At the r2SCAN meta-GGA level, monoclinic Ba2Ir3O12Rh [C2] shows a formation enthalpy of -1.37 eV per atom.
At the r2SCAN+U level, orthorhombic Ag2Cl6Pu [Pnnm] shows a formation enthalpy of -1.42 eV per atom.
According to r2SCAN meta-GGA, tetragonal Cu2Si2U [I4/mmm] has a formation enthalpy of -0.43 eV per atom.
In experiments on PrTl3 (Pm-3m), the formation enthalpy is -43.77 kcal/mol (AuCu3 type, 298 K, DTA). At the r2SCAN meta-GGA level, cubic PrTl3 [Pm-3m] shows a formation enthalpy of -0.40 eV per atom.
According to r2SCAN meta-GGA, monoclinic IrPt3Si4 [Pm] has a formation enthalpy of -0.74 eV per atom.
Measurements on PbPd3 (Pm-3m) find a formation enthalpy of -118 kJ/mol (give or take 0.032, by direct synthesis calorimetry). At the r2SCAN meta-GGA level, L12 PbPd3 shows a formation enthalpy of -0.32 eV per atom.
According to r2SCAN+rVV10, hexagonal BiNb3Te3 [P6_3/m] has a formation enthalpy of -0.39 eV per atom.
According to r2SCAN+rVV10, monoclinic HfNa2Se6U2 [C2/m] has a formation enthalpy of -1.53 eV per atom.